1. α-cristobalite SiO2: MACE-MPA-0 (machine-learned potential) elastic constant C44 71.30 GPa, Poisson's ratio (Hill average) -0.154, longitudinal speed of sound in a polycrystal 5.759 km/s, transverse speed of sound in a polycrystal 4.336 km/s, elastic Debye temperature 555.5 K; vs lab value: C44 = 67.2 GPa (single crystal, Brillouin scattering), Poisson's ratio = -0.164 (Hill average of Brillouin-scattering elastic constants), Debye temperature = 475 K (α-cristobalite, calorimetric, low-temperature limit, approximate); SiO2 (amorphous): longitudinal speed of sound = 5.95 km/s, transverse speed of sound = 3.76 km/s
2. Zr3La4O12 (R-3), +4.5% shear strain between [11-20] and [0001]: GGA-PBEsol mean distance to the nearest neighbour 2.132 Å, shortest distance from La to its first shell of neighbours 2.366 Å, longest distance from La to its first shell of neighbours 2.598 Å